Calculated properties

the Co-Rh-Ir compound Co2RhIr (space group #160) was studied in DFT (r2SCAN), where its V/N equals 12.6 Å³/atom.
Within DFT (r2SCAN), FeO (iron oxide) (space group #12) is found to have a V/N of 11.1 Å³/atom. When FeO (R-3m) is measured, the volume is 10.04 Å³/atom (12 K, diffraction).
B20 RhSn was studied in DFT (r2SCAN), where its V/N equals 17.1 Å³/atom. As measured, it has a volume of 16.92 Å³/atom (diffraction).
Within DFT (r2SCAN), ReOsSi2P (space group #60) is found to have a V/N of 14.0 Å³/atom.
Within r2SCAN+rVV10, NaSn2As2 (sodium tin arsenide) (space group #166) is found to have a V/N of 25.4 Å³/atom. As measured, NaSn2As2 (R-3m) has a volume of 25.55 Å³/atom (diffraction).
Sc5O7 (scandium oxide) (space group #12) was studied in DFT (r2SCAN), where its V/N equals 10.9 Å³/atom.
InPO4 (space group #141) was studied in DFT (r2SCAN), where its V/N equals 11.0 Å³/atom. Experiment gives InPO4 (Cmcm) a volume of 11.75 Å³/atom (diffraction).
Within r2SCAN+rVV10, HfTe4 (space group P4/nbm) is found to have a V/N of 30.8 Å³/atom.